formula; symmetry; system; functional; remark; result; measured
LaNi2Zn; P63/mmc, No. 194; +1.2% biaxial strain in the (0001) plane; PBEsol; -; "lattice parameter along the a axis 5.256 Å; unit cell dimension c 15.97 Å; crystallographic density Dx 8.389 g/cm³; mean NN distance 2.605 Å; shortest bond length from La to its first coordination sphere 2.938 Å; maximum distance from La to its first-shell neighbors 3.357 Å"; -
GdZnTl; P63/mmc; +0.8% biaxial strain in the (0001) plane; SevenNet-0 (machine-learned potential); -; atomic volume 24.1 A^3/atom; -
HfO4Ti; C2/m, No. 12; +1.5% biaxial strain in the (001) plane; PBEsol; -; atomic volume 13.4 A^3/atom; -
CoF2; P42/mnm; on the lattice of MnF2; PBE+U; -; lowest Γ-point phonon frequency excluding acoustic modes (imaginary reported as negative) 82.98 1/cm; -
Ba2O9SrTi3; Cmmm, No. 65; at 4 GPa; r2SCAN; -; theoretical smallest direct gap 2.390 eV; -
Ni3Pd; P4/mmm, No. 123; -; r2SCAN; -; net magnetization 0.65 Bohr magnetons per atom; Ni0.75Pd0.25 (alloy, Fm-3m): saturation moment per atom = 0.59 μB
InSc2AlN4; P3m1; -; PBE; -; "crystallographic density Dx 4.285 g/cm³; mean NN distance 2.039 Å; lattice parameter along the a axis 3.448 Å; unit cell dimension c 21.66 Å; average Sc-site bond length (4 nearest neighbors) 2.092 Å"; -
MoSSe; P-6m2, No. 187; +1.2% biaxial strain in the (0001) plane; PBE+D3(BJ); -; strain perpendicular to the (0001) plane -0.437 %; -
HfN6V2Zr3; P-3m1, No. 164; -; PBEsol; doubtful; electronic density of states near the Fermi level (within about 0.4 eV) 0.627 states/eV per atom; -
S2Zr; -; two-dimensional structure; HSE06@PBE; -; theoretical electronic band gap 2.00 eV; -
Al3Pt; Pm-3m, No. 221; -; PBEsol; -; atomic volume 14.8 A^3/atom; -
ZrMg; Pm-3m; -; EAM (force field); -; atomic volume 21.6 A^3/atom; -
CoCs2O4Si; Cmc21, No. 36; no spin; PBEsol; doubtful; "lattice parameter along the a axis 5.614 Å; b 12.48 Å; unit cell dimension c 8.071 Å"; CoCs2O4Si (Cmc21): a = 5.825, b = 12.433, c = 8.157 Å (diffraction, on the paper's own axes)
MnFe2Pd3; P2/m; -; PBE; -; theoretical electronic band gap 0.00 eV; -
Ta2Cu; P4/mmm; -; r2SCAN+rVV10; -; "electronic density of states near the Fermi level (within about 0.2 eV) 0.577 states/eV per atom; mean Fermi speed 4.788 10⁵ m/s"; -
Ag3Co2Cu11; P3m1, No. 156; -0.8% uniaxial strain along [0001]; LDA; -; "lattice parameter along the a axis 2.586 Å; unit cell dimension c 32.90 Å; crystallographic density Dx 9.939 g/cm³; mean NN distance 2.491 Å; shortest bond length from Cu to its first coordination sphere 2.446 Å; maximum distance from Cu to its first-shell neighbors 2.685 Å"; -
Ba4BiSb; I4mm, No. 107; -0.8% biaxial strain in the (001) plane; PBE; -; "electronic density of states near the Fermi level (within about 0.2 eV) 0.641 states/eV per atom; strain energy per atom 0.784 meV atom⁻¹; mean in-plane stress σ∥ (positive = tensile) -0.321 GPa"; -
Sr3Ti2SnO9; P4/mmm; -1.6% uniaxial strain along [001]; PBE; -; theoretical electronic band gap 1.87 eV; -
InN4ScY2; R3m, No. 160; +0.5% biaxial strain in the (11-20) plane; PBE; -; theoretical electronic band gap 0.84 eV; -
AgAuInPd; F-43m, No. 216; +0.75% biaxial strain in the (111) plane; MACE-MPA-0 (machine-learned potential); -; atomic volume 18.2 A^3/atom; -
zinc-blende AlN; -; -; optB88-vdW; -; ΔEf -1.82 eV atom⁻¹; AlN (P63mc): formation enthalpy = -80 kcal/mol, or -1.73 eV/atom (291 K)
L10 FeNi; -; +1.5% uniaxial strain along [001]; PBE; -; "lattice parameter along the a axis 2.504 Å; unit cell dimension c 3.627 Å; crystallographic density Dx 8.366 g/cm³; mean NN distance 2.504 Å; shortest bond length from Fe to its first coordination sphere 2.504 Å; maximum distance from Fe to its first-shell neighbors 2.534 Å"; unstrained FeNi (tetrataenite, P4/mmm): a = 2.533, c = 3.582 Å (X-ray diffraction), density = 8.275 g/cm³ (calculated from cell)
YLuO3; P21/m; -; PBEsol; -; K0 159 GPa; -
O5SnW; Pmma, No. 51; -0.8% biaxial strain in the (001) plane; rev-vdW-DF2; -; "electronic density of states near the Fermi level (within about 0.4 eV) 0.155 states/eV per atom; mean in-plane stress σ∥ (positive = tensile) -1.702 GPa"; -
Co3GePtS2; R-3m, No. 166; -; MACE-MPA-0 (machine-learned potential); -; ΔEf -0.09 eV atom⁻¹; -
GeO6Si2; C222, No. 21; +1.2% biaxial strain in the (100) plane; PBEsol; -; "maximum distance from O to its first-shell neighbors 1.753 Å; strain perpendicular to the (100) plane -1.191 %"; -
MoSTe; -; two-dimensional structure; LDA; -; theoretical smallest direct gap 0.498 eV; -
NbSi8W3; Cmmm, No. 65; +1% uniaxial strain along [010]; PBEsol; -; "electronic density of states near the Fermi level (within about 0.4 eV) 0.239 states/eV per atom; strain energy per atom 1.839 meV atom⁻¹; σ (uniaxial, tension positive) 4.511 GPa"; -
Ag3CuIn2Sn2; Pm, No. 6; +0.8% biaxial strain in the (100) plane; PBE; -; "maximum distance from Sn to its first-shell neighbors 3.749 Å; strain perpendicular to the (100) plane -1.060 %"; -
Ba2O6TaTi; Fm-3m, No. 225; -; MACE-MPA-0 (machine-learned potential); -; "VRH shear modulus G 86.86 GPa; E_Hill 219.2 GPa; Voigt-Reuss-Hill Poisson ratio ν_VRH 0.262; vL (polycrystal) 6.100 km s⁻¹; transverse acoustic velocity vT in polycrystalline form 3.464 km s⁻¹; Debye temperature (elastic) 478.6 K"; -
C5Si4Sn; I-4m2, No. 119; at 10 GPa; HSEsol; -; theoretical electronic band gap 1.89 eV; -
Al5As5Ga3N3; Cm, No. 8; +0.5% biaxial strain in the (100) plane; PET-OMat-S (machine-learned potential); -; atomic volume 19.1 A^3/atom; -